Computed values

At the rVV10 level, H [P63/mmc] (external pressure of 4 GPa) (remark: without LO-TO splitting) shows a highest-frequency Γ mode without LO–TO splitting of 4407 cm⁻¹. According to r²SCAN, Cd7S3Te4 [Imm2] (remark: without LO-TO splitting) has a highest-frequency Γ mode without LO–TO splitting of 279 cm⁻¹. According to r²SCAN, Cs2TiCl6 [P-3m1] (remark: without LO-TO splitting) has a highest-frequency Γ mode without LO–TO splitting of 318 cm⁻¹. According to HSE06+D3, AlRhBr6 [C2] (remark: without LO-TO splitting) has a highest-frequency Γ mode without LO–TO splitting of 317 cm⁻¹. According to GGA-PBEsol, Cu3Ru2 [I4/mmm] (remark: without LO-TO splitting) has a highest-frequency Γ mode without LO–TO splitting of 251 cm⁻¹. At the HSE level, RhTeS2 [C2/m] (biaxially strained by +2.4% in the (001) plane) (remark: without LO-TO splitting) shows a highest-frequency Γ mode without LO–TO splitting of 364 cm⁻¹. At the DFT-LDA level, ordered In0.75Al0.25P0.25As0.75 [R3m] (remark: without LO-TO splitting) shows a highest-frequency Γ mode without LO–TO splitting of 363 cm⁻¹. At the MACE-MPA-0 (machine-learned potential) level, In2GaZnAu4Ba2 [C222] (remark: without LO-TO splitting) shows a highest-frequency Γ mode without LO–TO splitting of 135 cm⁻¹. At the GGA-PBEsol level, LiNbO3-type TiMgO3 [R3c] (biaxially strained by -1% in the (10-10) plane) (remark: without LO-TO splitting) shows a highest-frequency Γ mode without LO–TO splitting of 789 cm⁻¹. Measurements on unstrained TiMgO3 (R-3) find a highest zone-centre phonon of 714 cm⁻¹ (powder, 293 K, Raman spectroscopy). According to GGA-PBEsol, NiSi [P4/nmm] (on the lattice of PdSi) (remark: without LO-TO splitting) has a highest-frequency Γ mode without LO–TO splitting of 281 cm⁻¹. In the lab, NiSi (Pnma) shows a highest zone-centre phonon of 398 cm⁻¹ (film, Raman scattering at room temperature). According to HSE, TiNiCuIn [F-43m] (remark: without LO-TO splitting) has a highest-frequency Γ mode without LO–TO splitting of 229 cm⁻¹. At the PET-OMAD-S (machine-learned potential) level, CuIr2Ti [P4/mmm] (remark: without LO-TO splitting) shows a highest-frequency Γ mode without LO–TO splitting of 226 cm⁻¹. According to AM05, LaIn2O4I [P4/mmm] (remark: without LO-TO splitting) has a highest-frequency Γ mode without LO–TO splitting of 507 cm⁻¹. According to DFT-LDA, AlZnTa2 [I4/mmm] (remark: without LO-TO splitting) has a highest-frequency Γ mode without LO–TO splitting of 329 cm⁻¹. According to HSE, TiAl3-type Pt3V (ε_biax = +3% in the (100) plane, all other strains zero) (remark: without LO-TO splitting) has a highest-frequency Γ mode without LO–TO splitting of 187 cm⁻¹. According to r²SCAN, AlCuScLi [F-43m] (remark: without LO-TO splitting) has a highest-frequency Γ mode without LO–TO splitting of 422 cm⁻¹. According to GGA-PBEsol, InRh2Ru [Fm-3m] (remark: without LO-TO splitting) has a highest-frequency Γ mode without LO–TO splitting of 191 cm⁻¹. According to MACE-MPA-0 (machine-learned potential), Sn2Co [Fm-3m] (biaxially strained by -1% in the (001) plane) (remark: without LO-TO splitting) has a highest-frequency Γ mode without LO–TO splitting of 195 cm⁻¹. At the r2SCAN+D3(BJ) level, ordered ZrTaSe0.75S0.25 [I4mm] (remark: without LO-TO splitting) shows a highest-frequency Γ mode without LO–TO splitting of 333 cm⁻¹. At the PET-MAD-S 1.6 (machine-learned potential) level, CsYTe2 [P63/mmc] (remark: without LO-TO splitting) shows a highest-frequency Γ mode without LO–TO splitting of 187 cm⁻¹. At the PET-OMAD-S+D3(BJ) (machine-learned potential) level, IrKS2 [R3m] (ε_[0001] = +3%, uniaxial) (remark: without LO-TO splitting) shows a highest-frequency Γ mode without LO–TO splitting of 352 cm⁻¹. At the SevenNet-l3i5 (machine-learned potential) level, PtAu3 [C2/m] (-2.4% biaxial strain in the (001) plane) (remark: without LO-TO splitting) shows a highest-frequency Γ mode without LO–TO splitting of 143 cm⁻¹. According to GGA-PBEsol, V2TaN3 [R32] (remark: without LO-TO splitting) has a highest-frequency Γ mode without LO–TO splitting of 680 cm⁻¹. At the GFN1-xTB (tight binding) level, Pb4SSe2Te [P4/mmm] (-1% biaxial strain in the (001) plane) (remark: without LO-TO splitting) shows a highest-frequency Γ mode without LO–TO splitting of 241 cm⁻¹. According to HSE, ordered Mg0.5Cd0.5Se [P4/mmm] (remark: without LO-TO splitting) has a highest-frequency Γ mode without LO–TO splitting of 172 cm⁻¹. According to HSE06+D3(BJ), BiN2F5 [Immm] (shear strain of +3.6% between the [010] and [100] directions) (remark: doubtful: the differences between the cells may be largely numerical noise or rounding; without LO-TO splitting) has a highest-frequency Γ mode without LO–TO splitting of 2478 cm⁻¹. According to HSE, Lu2Ti2O7 [C2/m] (+1.5% uniaxial strain along [001]) (remark: without LO-TO splitting) has a highest-frequency Γ mode without LO–TO splitting of 864 cm⁻¹. At the HSE level, 2H-Si0.5Ge0.5 (shear strain of +2.4% between the [11-20] and [0001] directions) (remark: without LO-TO splitting) shows a highest-frequency Γ mode without LO–TO splitting of 420 cm⁻¹. As measured, Si0.5Ge0.5 (diamond-type random alloy, Fd-3m) has a highest zone-centre phonon of 490 cm⁻¹ (film, 300 K, Raman scattering). At the GGA-PBEsol level, Co2NiSiGe [P-6m2] (remark: without LO-TO splitting) shows a highest-frequency Γ mode without LO–TO splitting of 469 cm⁻¹. At the HSE level, ordered ZnS0.75Se0.25 [P-4m2] (remark: without LO-TO splitting) shows a highest-frequency Γ mode without LO–TO splitting of 329 cm⁻¹. At the PET-MAD-S 1.6 (machine-learned potential) level, ordered CdPbS1.5Se0.5 [Pmm2] (remark: without LO-TO splitting) shows a highest-frequency Γ mode without LO–TO splitting of 260 cm⁻¹. At the GGA-PBEsol level, ZnCdSSe [Pmc21] (remark: without LO-TO splitting) shows a highest-frequency Γ mode without LO–TO splitting of 309 cm⁻¹.